Simulation summary

1. Ba2YNbO6 (BYNO) (space group Fm-3m, No. 225), ε_biax = +2% in the (111) plane: PBEsol average volume per atom 15.2 Å³ per atom [experiment: unstrained Ba2YNbO6 (Fm-3m): volume = 14.99 Å³/atom (diffraction)]
2. V3Pb (space group P63/mmc), -0.5% biaxial strain in the (0001) plane: PET-OMat-S (machine-learned potential) average volume per atom 16.3 Å³ per atom [experiment: unstrained V3Pb (Pm-3n): volume = 15.04 Å³/atom (diffraction)]
3. HfC (hafnium carbide) (space group P63/mmc, No. 194), NiAs-type starting geometry: PET-MAD-S 1.6 (machine-learned potential) average volume per atom 13.2 Å³ per atom
4. BaSr2O3 (space group P-3m1), -2% uniaxial strain along [0001]: SevenNet-l3i5 (machine-learned potential) average volume per atom 18.9 Å³ per atom
5. Ge3Si5 (space group Amm2, No. 38), ε_biax = -1% in the (100) plane: GFN1-xTB (tight binding) average volume per atom 22.5 Å³ per atom
6. WTi3Si4 (space group Pmm2, No. 25), P = 6 GPa: PET-OMat-S (machine-learned potential) average volume per atom 14.3 Å³ per atom
7. Y6ScGaN8 (space group P2/m), +1.2% biaxial strain in the (001) plane: PET-OMAD-S (machine-learned potential) average volume per atom 13.5 Å³ per atom
8. GeSi7 (space group P-4m2, No. 115): LDA average volume per atom 20.2 Å³ per atom
9. rock-salt zirconium nitride (space group Fm-3m, No. 225): RPBE average volume per atom 12.3 Å³ per atom [experiment: volume = 11.99 Å³/atom (diffraction)]
10. BaSrHfTiO6 (space group F-43m), +3.6% biaxial strain in the (110) plane: PET-OMat-S (machine-learned potential) average volume per atom 14.2 Å³ per atom
11. PdNiGeSi (space group Pm, No. 6), uniaxial [100] strain of +1.6%: PBEsol average volume per atom 13.8 Å³ per atom
12. TiV2NbO8 (space group Pmmm, No. 47): SevenNet-0 (machine-learned potential) average volume per atom 11.2 Å³ per atom
13. CaSnTi2O6 (space group P4mm, No. 99): PBEsol average volume per atom 12.3 Å³ per atom
14. HfTiCSi (space group Pmn21, No. 31), ε_biax = +2.4% in the (001) plane: SCAN average volume per atom 14.9 Å³ per atom
15. Sr3Mo2O9 (space group R-3c, No. 167): PET-MAD-S 1.6 (machine-learned potential) average volume per atom 13.2 Å³ per atom
16. InGa2Al2P5 (space group R3m, No. 160), ε_biax = -3% in the (11-20) plane: PBE average volume per atom 21.2 Å³ per atom
17. HfSiS (space group P4/nmm), at 6 GPa: LDA average volume per atom 15.2 Å³ per atom [experiment: HfSiS (P4/nmm) at ambient pressure: volume = 16.52 Å³/atom (diffraction)]
18. NiAl3 (space group R-3m), -0.75% uniaxial strain along [0001]: PET-OMat-S (machine-learned potential) average volume per atom 14.4 Å³ per atom
19. ZrTi3O8 (space group Cmmm, No. 65): GFN1-xTB (tight binding) average volume per atom 9.8 Å³ per atom
20. K2ClBr (space group P4/mmm): SCAN average volume per atom 32.8 Å³ per atom
21. Co3Ni4Cu3 (space group P3m1): MACE-MPA-0 (machine-learned potential) average volume per atom 11.2 Å³ per atom
22. hexagonal close-packed silver: PET-MAD-S 1.6 (machine-learned potential) average volume per atom 17.5 Å³ per atom [experiment: volume = 17.81 Å³/atom (diffraction)]
23. YScBN3 (space group Imm2, No. 44): PBEsol average volume per atom 11.6 Å³ per atom
24. Hg2Zn3O5 (space group R3m, No. 160): PBE average volume per atom 14.5 Å³ per atom